DFT-r2SCAN run on Li3ScO2N6 (C2/m, monoclinic) finished: magnetization M = 0.00 μB per atom
DFT-HSE06 run on B-type dysprosia finished: average volume per atom = 13.7 Å³ per atom; vs experimental value: Dy2O3 (Ia-3): volume 15.01 Å³/atom (diffraction)
r2SCAN+U run on Mn2OBr2 (I-4m2) finished: average volume per atom = 23.3 Å³ per atom
r2SCAN0 run on AlBO3 (Pbca) finished: enthalpy of formation = -2.99 eV atom⁻¹